DFT results

At the r2SCAN level, monoclinic Sb2O3 in #14 shows a calculated band gap E_g of 2.6 eV. In experiments on Sb2O3 (Fd-3m), the optical gap is 4.0 eV (roughly, for indirect transitions, at an unstated temperature, by optical measurements).
According to PBEsol+SOC, Mg2Ge2PAs3 in C2 has a calculated band gap E_g of 0.9 eV.
At the MACE-MPA-0 (machine-learned potential) level, the (010) surface of orthorhombic MnFe2Co8Ni in #35 (10.5 Å thick film) shows a γ_surf of 2.7 J m⁻².
According to PBEsol, orthorhombic TiAuZnGa in #47 has a mean density of states in a window of roughly ±0.4 eV centred on E_F of 0.585 states/eV per atom.
At the PET-OMat-S (machine-learned potential) level, orthorhombic SnSi2Ge3 in #20 shows a formation energy per atom of 0.1 eV per atom.
At the LDA level, hexagonal Sc2SbBi in #194 (remark: doubtful) shows a mean density of states in a window of roughly ±0.4 eV centred on E_F of 0.286 states/eV per atom.
According to r2SCAN, Cd on the Ga site (4-fold site) in orthorhombic YAu2Ga2 in #67 (sublattice concentration 1/12) has a length of lattice vector a of 6.109 angstrom, a cell length b of 6.108 angstrom, a unit cell dimension c of 10.62 angstrom, an average nearest-neighbor distance at the 4-coordinate dopant site of 2.723 angstrom and a relative change in mean atomic volume of 1.243 %.
At the PBEsol level, Pd on the Si site (site 2 of 3) in breyite (CaSiO3) in #2 (sublattice concentration 1/6) shows a substitutional energy of 9.6 eV.
At the HSE06 level, the (010) surface of Cs2Al2P2S in C2/m (9.9 Å film) shows an ionization energy of 4.0 eV.
According to r2SCAN, orthorhombic Li3TaNb2Co3Al3 in #44 has a bulk elastic modulus of 158 GPa.
According to PBEsol, the neutral O vacancy (2-fold site) in monoclinic CuTi2O5 in #15 (32-site supercell, all Δμ = 0 relative to the elemental phases) has a ΔE_f of 3.3 eV.
At the HSE06 level, the (010) surface of orthorhombic TiSiC2 in #26 (11.9 Å thick film) shows a calculated band gap E_g of 0.9 eV.
According to HSE06, the (010) surface of orthorhombic Ba2Cu3O5 in #71 (5.9 Å thick film) has a calculated band gap E_g of 0.0 eV.
At the HSE06 level, the (001) surface of orthorhombic Pd8AuIn2 in #71 (18.0 Å thick film) shows a work function φ of 4.7 eV.
According to HSE06, the (11-20) surface of hexagonal CaCuAs in #187 (4.1 Å thick film) has a calculated band gap E_g of 0.8 eV.
According to r2SCAN, the (111) surface of cubic Y6In2C in #225 (5.6 Å thick film) has a mean density of states in a window of roughly ±0.2 eV centred on E_F of 1.258 states/eV per atom.
According to PBEsol, Mg2CuAs2O8 in P-1 has a bulk elastic modulus of 73 GPa.
According to PET-OMat-S (machine-learned potential), a neutral H interstitial in Mn5BGe3 in P63/mcm (36-atom cell, from the pure elements) has a ΔE_f of 0.7 eV.
According to HSE12s, the (10-10) surface of Sc4RhInGa2 in R-3m (6.8 Å film) has a work function φ of 3.5 eV.
According to HSE06, the (010) surface of monoclinic InGaSe3 in #9 (11.9 Å thick film) has a calculated lowest direct band-gap energy E_dir of 2.099 eV.
According to PBEsol, a neutral native Ag interstitial in trigonal ZrAgAl in #157 (27-site supercell, all Δμ = 0 relative to the elemental phases) has a ΔE_f of 2.0 eV.
At the r2SCAN level, the (010) surface of orthorhombic La2CuSn6 in #38 (8.9 Å thick film) shows a work function φ of 4.0 eV.
At the r2SCAN level, As on the N site in tetragonal AcZn2PN4 in #121 (sublattice concentration 1/16) shows a length of lattice vector a of 5.454 angstrom, a unit cell dimension c of 7.287 angstrom, a ⟨d_NN⟩ at the dopant site of 2.272 angstrom and a relative change in mean atomic volume of 8.236 %.
According to HISS, monoclinic Co3Pt2Ni4 in #12 (remark: doubtful: the cells may be in different spin or electronic states, so their differences needn't come from the stated change) has a total magnetic moment per atom of 1.2 μB per atom.
At the r2SCAN level, W2HfTiSi2Ge6 in C2 shows an atomic volume of 16 Å³/atom.
According to HSE06, the (10-10) surface of trigonal ScZr2N3 in #164 (11.1 Å thick film) has a work function φ of 4.1 eV.
According to SevenNet-l3i5 (machine-learned potential), a neutral native Pt interstitial in rhombohedral Ca4Pt3 in #166 (28-atom supercell, Pt-rich conditions) has a ΔE_f of -1.3 eV.
According to MACE-MPA-0 (machine-learned potential), monoclinic Pb3S2Te in #15 has an atomic volume of 30 Å³/atom.
At the HSE06 level, the (010) surface of GeSi5 in P21/m (3.9 Å film, hydrogen-capped) shows an electron affinity of 2.6 eV.
According to HSE06+D3(BJ), monoclinic HfTaSSe3 in #6 (remark: doubtful: it includes the strain energy of another functional's geometry) has a formation energy per atom of -1.3 eV per atom.
At the r2SCAN+SOC level, the neutral La vacancy (site 2 of 3) in rhombohedral La5As4Bi in #166 (40-site supercell, all Δμ = 0 relative to the elemental phases) (remark: doubtful: it includes the strain energy of another functional's geometry) shows a ΔE_f of 5.6 eV.
According to EAM (force field), monoclinic Ni2Cu in #15 has an atomic volume of 11 Å³/atom.